HSE06 run on Ge₂SeS (Pmc2₁, orthorhombic) finished: calculated least direct gap = 1.61 eV, calculated band gap with spin-orbit coupling = 1.54 eV [lab value: Ge2SeS (alloy, Pnma): smallest direct gap = 1.38 eV (polarised absorption and photoreflectance), band gap = 1.28 eV (optical absorption)]
HSE06 run on CrSnVO6 (P42nm) finished: calculated least direct gap = 1.87 eV, calculated band gap with spin-orbit coupling = 1.87 eV
HSE06 run on Pu(HPO₃)₂ (P-3m1, trigonal) finished: calculated least direct gap = 3.49 eV
HSE06 run on CrV(P₂O₇)₂ (P1, triclinic) finished: calculated least direct gap = 1.73 eV
HSE06 run on Ba₂RhNbO₆ (Fm-3m, cubic) finished: calculated least direct gap = 2.83 eV, calculated band gap with spin-orbit coupling = 2.77 eV
r2SCAN run on Cs₂BaSrF₆ (P2₁/c, monoclinic) finished: calculated least direct gap = 6.89 eV
HSE06 run on LiTmSiO4 (Pnma) (remark: 4f levels left out) finished: calculated least direct gap = 6.73 eV
HSE06 run on GdTbCu₂O₄ (P-3m1, trigonal) (remark: 4f levels left out) finished: calculated least direct gap = 4.01 eV
HSE06 run on CsCaPuBr₆ (P-31c, trigonal) finished: calculated least direct gap = 3.56 eV
HSE06 run on RbLuF4 (Cmcm) finished: calculated least direct gap = 8.14 eV, calculated band gap with spin-orbit coupling = 8.05 eV, calculated least direct gap with spin-orbit coupling = 8.05 eV
HSE06 run on NaTl2RuCl6 (Fm-3m) finished: calculated least direct gap = 2.05 eV
HSE06 run on CsGd(CO₃)₂ (P-1, triclinic) finished: calculated least direct gap = 6.74 eV
HSE06 run on BaCr₂PaO₈ (P-1, triclinic) finished: calculated least direct gap = 2.16 eV, calculated band gap with spin-orbit coupling = 2.13 eV
r2SCAN+rVV10 run on CH₆CaCl₃N₃ (Pnma, orthorhombic) finished: calculated least direct gap = 5.47 eV
r2SCAN run on Ba₄PbO₅ (I4, tetragonal) finished: calculated least direct gap = 3.02 eV, calculated band gap with spin-orbit coupling = 2.71 eV
HSE06 run on RbKNa₂Te₂ (P4mm, tetragonal) finished: calculated least direct gap = 2.83 eV, calculated band gap with spin-orbit coupling = 2.57 eV, calculated least direct gap with spin-orbit coupling = 2.58 eV